Mg₇TiH₁₆ (Fm-3m, cubic), neutral vacancy on the magnesium sublattice (site 2 of 2), supercell of 24 atoms | HSE (remark: doubtful) | spin polarization near the Fermi level: 8.67 %
antifluorite Mg2Ge (Fm-3m), Y substituting for Mg, 1 in 32 | optPBE-vdW | substitution energy E_sub: -0.20 eV
Ti₂CSb (P6₃/mmc, hexagonal) | GGA-PBEsol | incompressibility: 152 GPa
HfSn₃S₂Se₆ (P2/m, monoclinic), chlorine at the sulfur position, 1/4 substitution | HSE06+D3(BJ) (remark: doubtful: it includes the strain energy of another functional's geometry) | substitution energy E_sub: -0.34 eV
MgZn₂Te₃ (Cc, monoclinic), bromine at the tellurium position (site 3 of 3), 1/18 substitution | r²SCAN | lattice constant a: 7.629 Å | b-axis lattice constant: 13.27 Å | unit-cell edge length c: 7.653 Å | mean distance between the dopant and its 4 nearest neighbours: 2.774 Å | volume change per atom: 0.565 %
Pb6Te3SeBr4 (P1) | optPBE-vdW (remark: doubtful: it includes the strain energy of another functional's geometry) | formation enthalpy: -0.75 eV per atom
Mo₆PtAl (P-4m2, tetragonal), neutral molybdenum antisite on the aluminum site, supercell of 32 atoms | r²SCAN | average DOS within approximately ±0.4 eV of the Fermi level: 0.721 states/eV per atom
Ta3Sn (Pm-3n), Mn substituting for Sn, 1 in 8 | TM | average DOS within approximately ±0.4 eV of the Fermi level: 0.952 states/eV per atom
Ti₂Pd₃Ag (P4mm, tetragonal), platinum at the silver position, 1/4 substitution | TM | average DOS within approximately ±0.4 eV of the Fermi level: 0.549 states/eV per atom
PdCu₂In (P4/mmm, tetragonal), neutral palladium antisite on the indium site, 32 atoms per supercell, pure elements as reference | HSE (remark: doubtful: it includes the strain energy of another functional's geometry) | E_f: -0.12 eV
Cu3Au-type Ni₃Sn | GGA-PBEsol | lattice constant a: 3.677 Å [experiment: a = 3.734 Å (single crystal, single-crystal X-ray diffraction)]
Fe12Pd3Pt (Im-3m) | EAM (force field) | V/N: 12.5 Å³/atom
Ni₃In₇ (Im-3m, cubic), magnesium at the indium position (4-fold site), 1/28 substitution | MACE-MPA-0 (machine-learned potential) | substitution energy E_sub: -0.16 eV
RbMo₃S₃ (P6₃/m, hexagonal) | PBEsol+DMFT | maximum PM-phase persistent d-shell moment: 0.018 Bohr magnetons | largest unscreened (instantaneous) d-shell local moment: 1.704 Bohr magnetons
BaH₅O₃Br (P4/nmm, tetragonal), nitrogen at the oxygen position (1-fold site), 1/12 substitution | HISS | calculated occupied-unoccupied gap: 3.814 eV | net spin magnetic moment per cell: 1 Bohr magnetons
In₄Ga₂N₃As₃ (P3m1, trigonal), cadmium at the indium position (site 4 of 4), 1/16 substitution | r2SCAN+D4 | substitution energy E_sub: 0.32 eV
MgCdTe₂ (I-42d, tetragonal) | GGA-PBEsol | hole effective mass (harmonic mean over directions): 0.286 m0 | Voigt–Reuss–Hill shear modulus: 12.66 GPa | Young's modulus (Voigt–Reuss–Hill average): 34.24 GPa | elastic constant C11: 48.52 GPa | elastic constant C12: 33.26 GPa | elastic constant C13: 33.45 GPa
Ba3CaTeSe3 (Amm2) | PBEsol+D3(BJ) (remark: doubtful: it includes the strain energy of another functional's geometry) | formation enthalpy: -1.93 eV per atom
LaFeAl₁₁ (P-1, triclinic), neutral vacancy on the aluminum sublattice (next to 10 Al), supercell of 26 atoms | r2SCAN-L | average DOS within approximately ±0.4 eV of the Fermi level: 0.445 states/eV per atom
Fe₃H₄O₂F₈ (C2/m, monoclinic) | r2SCAN+rVV10 (remark: not the ground state) | average DOS within approximately ±0.4 eV of the Fermi level: 0.227 states/eV per atom | spin polarization near the Fermi level: -100 % | maximum site-projected spin moment: 4.048 Bohr magnetons
Ba2VSeS3 (P21) | r²SCAN | density: 4.188 g/cm^3 | mean nearest-neighbour (NN) spacing: 2.493 Å | lattice constant a: 6.805 Å | b-axis lattice constant: 6.783 Å | unit-cell edge length c: 9.119 Å | interaxial angle β in the conventional cell: 109.4 deg
(001)-oriented γ-MnO₂ surface (C2/m, monoclinic), 19.6 Å slab | r2SCAN+rVV10 (remark: not the ground state) | maximum site-projected spin moment: 2.681 Bohr magnetons
alpha-quartz SiO₂ | GW (G0W0 from r2SCAN) | calculated widest gap in the density of states around EF: 9.155 eV | calculated occupied-unoccupied gap: 9.155 eV [experiment: band gap 9.0 eV (quartz, approximate)]
Ga3N2P (Cmc21), (110) surface, 10.2 Å film | GGA-PBEsol | calculated band gap Eg: 1.65 eV